DFT results

cuprous bromide in #225 was studied in GFN1-xTB (tight binding), where its electron effective mass m* equals 0.23 m0. In the lab, CuBr (cubic (Td), F-43m) shows an electron mass of 0.25 m_e (single crystal).

Within DFT-PBEsol, LaTaO2Se2 in #166 (keeping the LaTaO2S2 lattice) is found to have a mean distance to the closest neighbouring atom of 2.386 Å and a ⟨dNN⟩ (Se site, 7-fold coordination) of 2.862 Å.

Within DFT-PBEsol, CdZn3S4 in P3m1 is found to have a calculated minimum vertical band gap of 1.340 eV. Measurements on Cd0.25Zn0.75S (alloy, P63mc) find a band gap of 3.2 eV (film, optical absorption).

Sn2Si3C5 in #160 (+2% isotropic strain within the (10-10) plane) was studied in MACE-MPA-0 (machine-learned potential), where its atomic volume equals 13.1 Å3/atom.

SnGe in C2/m (+1.5% biaxial strain in the (001) plane) was studied in DFT-r2SCAN (remark: doubtful: it includes the strain energy of another functional's geometry), where its E_strained − E_unstrained equals 0.450 meV/atom.

Within DFT-PBE, Sb2FeGaO6 in #146 (-3% isotropic strain within the (0001) plane) is found to have a largest on-site spin moment of 4.102 μB.

Within MACE-MPA-0 (machine-learned potential), Pb2NbTiO6 in #99 is found to have an atomic volume of 13.8 Å3/atom.

Within DFT (LDA), MnFeGe2 in #191 (+0.5% isotropic strain within the (0001) plane) is found to have a unit-cell parameter a of 4.921 Å, a c of 7.856 Å, a calculated density of 7.743 g/cc, a mean distance to the closest neighbouring atom of 2.428 Å, a shortest bond length from Ge to its first coordination sphere of 2.419 Å and a first-shell Ge bond distance (max.) of 2.460 Å.